Computed values

Compound	Space group	System	Theory	Remark	Result	experimental value
BaFe2S3	Cmcm	(110) surface, 19.8 Å film	DFT-LDA	doubtful	work function Φ 3.31 eV	-
iron antimonide (FeSb2)	I4/mcm	neutral antisite iron on the antimony sublattice, 24-atom simulation cell	DFT (PBEsol)	-	average nearest-neighbor outward relaxation at the defect site -0.065 Å; largest displacement magnitude among host-lattice atoms 0.225 Å	-
barium titanium niobium oxide (Ba2TiNbO6)	Fm-3m	-	DFT (PBE)	-	V/N 13.7 A^3/atom	-
hexagonal Na3Bi	P63/mmc	(0001) surface, 4.8 Å film	DFT-LDA	-	surface energy γ 0.31 J m⁻²	-
Ca-Bi compound CaBi2	Cmcm	-	r2SCAN+D3(BJ)	-	calculated bandgap energy 0.00 eV	band gap 0 eV (a metal, no gap)
In3Al2P2As3	Cm	neutral missing aluminum atom (site 2 of 2), 30-atom simulation cell	DFT (PBEsol)	doubtful: the moment doesn't fit the electron count, so bands are partly filled on this k-mesh	net spin magnetisation per cell 1.221 Bohr magnetons; largest local spin magnetic moment μ_spin 0.138 Bohr magnetons	-
Zr-Al compound ZrAl3	C2/m	-	DFT (PBE)	-	mean density of states in a window of roughly ±0.4 eV centred on E_F 0.263 states/eV per atom	-
wurtzite SiC	-	neutral interstitial hydrogen, 48-atom simulation cell	vdW-DF-C09	-	net spin magnetisation per cell 1 Bohr magnetons; largest local spin magnetic moment μ_spin 0.414 Bohr magnetons	-
Sn3Ge3N8	P-6	antimony incorporated on the tin sublattice, 1 in every 6 substituted	DFT (PBEsol)	-	substitution energy 1.64 eV	-
Hf-Rh compound HfRh3	Pm-3m	neutral missing hafnium atom, 32-atom simulation cell	TPSS	-	mean density of states in a window of roughly ±0.4 eV centred on E_F 1.006 states/eV per atom	-
LaRu2P2	I4/mmm	(101) surface, 3.8 Å film	r2SCAN+rVV10	-	work function Φ 4.47 eV	-
TiSi3C4	P3m1	(11-20) surface, 4.7 Å film	hybrid DFT (HSE06)	doubtful: the step to a band edge, which was taken from another method's bands, may not hold here	calculated E_g^dir 0.520 eV	-
α-Si3N4	P31c	neutral missing nitrogen atom (site 2 of 4), 28-site supercell, μ_Si at the Si-rich limit	DFT (PBE)	-	defect formation enthalpy ΔH_f 3.57 eV	-
Ga2Al3As4Sb (11-20) surface	R3m	8.2 Å thick layer	DFT (PBEsol)	-	electron affinity χ 4.22 eV	-
tungsten nitride (WN)	P63mc	(10-10) surface, 10.0 Å thick layer	DFT (PBEsol)	-	average nearest-neighbor distance 1.982 Å; vertical distance between the film's topmost and bottommost nuclei 8.689 Å; smallest interatomic separation 1.947 Å	-
Ge4S7Se	R3m	neutral missing sulfur atom (site 2 of 3), 24-atom supercell, elemental reference states	DFT (PBEsol)	-	defect formation enthalpy ΔH_f 0.92 eV	-
hexagonal graphite (C)	-	-	HSEsol	-	calculated bandgap energy 0.00 eV	band gap 0.0 eV (graphite, 0 K)
CuAu-ordered Ga2AsP	-	-	PET-MAD-S 1.6 (machine-learned potential)	-	energy relative to the composition-weighted average of GaP and GaAs in their F-43m forms 9.967 meV per atom	-
gamma-SnF2	-	-	DFT (PBE)	-	calculated largest energy gap near the Fermi level 3.216 eV; calculated energy gap between occupied and unoccupied states 3.216 eV	-
molybdenum rhenium sulfide (MoReS4)	Pmma	2D sheet, thickness 1 layer	DFT (r2SCAN)	doubtful: it includes the strain energy of another functional's geometry	formation energy -0.68 eV atom⁻¹	-
zinc hafnium oxide (ZnHfO3)	R3c	(11-20) surface, 5.3 Å thick layer	DFT (PBEsol)	-	ionization potential (IP) 6.58 eV	-
Sn5S7Se3	P3m1	-	DFT (r2SCAN)	doubtful: it includes the strain energy of another functional's geometry	formation energy -0.47 eV atom⁻¹	-
211 MAX phase V2AlC	-	zinc incorporated on the aluminum sublattice, dopant: Zn, 25%	DFT (r2SCAN)	-	mean density of states in a window of roughly ±0.4 eV centred on E_F 0.553 states/eV per atom	-
iridium cobalt cadmium silicide (IrCoCdSi)	P4mm	(1 1 0) surface, 6.0 Å thick layer	DFT (r2SCAN)	-	magnetic moment per atom 0.32 μB per atom	-